DFT results

InGaAsSb in R3m, -1% [0001] uniaxial strain / PBE+D3(BJ) / electronic DOS in a window of about ±0.2 eV centered on the Fermi energy: 0.100 states/eV per atom
Zr2Nb3C2N3 in R3m / LDA / electronic DOS in a window of about ±0.2 eV centered on the Fermi energy: 0.340 states/eV per atom
Mn2ZnCoGe2 in P-6m2 / optB88-vdW / electronic DOS in a window of about ±0.2 eV centered on the Fermi energy: 0.580 states/eV per atom / spin polarization near the Fermi level: -0.66 % / largest single-site spin moment (m_max): 2.556 μ_B
CsMn2P2 in I4/mmm / SCAN / electronic DOS in a window of about ±0.2 eV centered on the Fermi energy: 0.489 states/eV per atom / spin polarization near the Fermi level: -51.16 % / largest single-site spin moment (m_max): 2.175 μ_B; vs experiment: ordered moment 2.94 μB (for Mn, at 3.5 K, by neutron diffraction, on a powder)
TlInAs2 in P4/mmm / PBE / electronic DOS in a window of about ±0.2 eV centered on the Fermi energy: 0.406 states/eV per atom / Fermi velocity averaged over the Fermi surface: 7.876 10⁵ m/s
NbRuCo in Imma, +2% equibiaxial strain in (100) / PBEsol / electronic DOS in a window of about ±0.2 eV centered on the Fermi energy: 1.416 states/eV per atom / total energy per atom referenced to zero strain: 14.78 meV per atom / half-trace of the in-plane stress tensor (compression negative): 8.234 GPa
VNb2CN2 in P-6m2, on the lattice of TaNb2CN2 / WC / electronic DOS in a window of about ±0.2 eV centered on the Fermi energy: 0.476 states/eV per atom
W2CoNi in Pmmm / r2SCAN / electronic DOS in a window of about ±0.2 eV centered on the Fermi energy: 0.640 states/eV per atom / Fermi velocity averaged over the Fermi surface: 3.891 10⁵ m/s